Calculated properties

According to rigid-ion Morse (force field), Ruddlesden-Popper strontium orthotitanate [I4/mmm] ((110) plane strained biaxially by +0.5%) has an atomic volume of 13.9 Å³ per atom. Measurements on unstrained Sr2TiO4 (I4/mmm) find a volume of 13.58 Å³/atom (diffraction). According to MACE-MPA-0 (machine-learned potential), Sr₃MgCo₂O₆ [C2] (remark: not the ground state) has a polycrystalline transverse sound velocity of 2.536 km/s and a Debye temperature from elastic constants of 338.8 K. According to DFT-PBEsol, ZrTa₂C [Cmmm] has a formation enthalpy of -0.45 eV atom⁻¹. At the DFT-PBEsol level, ordered Ba₀.₂₅Sr₀.₇₅S [P4/mmm] shows an atomic volume of 28.0 Å³ per atom. At the DFT (LDA) level, Rb₂K₂SeS [Pmn2₁] ((010) plane strained biaxially by -0.5%) shows a calculated minimum direct band gap of 1.873 eV. According to LAK, MgZn₂O₃ [Imm2] (remark: doubtful: it includes the strain energy of another functional's geometry) has a formation enthalpy of -2.17 eV atom⁻¹. At the DFT (LDA) level, K₃TaS₄ [I4̄3m] shows an atomic volume of 26.2 Å³ per atom. Experiment gives K3TaS4 (Pnma) a volume of 29.71 Å³/atom (293 K, diffraction). According to PET-OMat-S (machine-learned potential), Ag₂PbSnCl₆ [R3] has an atomic volume of 29.0 Å³ per atom. At the DFT-r2SCAN level, BiSc₂AlN₄ [Pmmm] shows an atomic volume of 12.0 Å³ per atom. At the DFT-HSE06 level, CoPtSi₂ [Pmn2₁] shows a calculated bandgap energy of 0.00 eV. According to DFT-HSE06, GaB₂N₂P [I4̄m2] (under an applied pressure of 6 GPa) has a calculated bandgap energy of 1.86 eV. At the DFT-PBEsol level, BaCoNiP₂ [I4̄m2] shows a formation enthalpy of -0.87 eV atom⁻¹.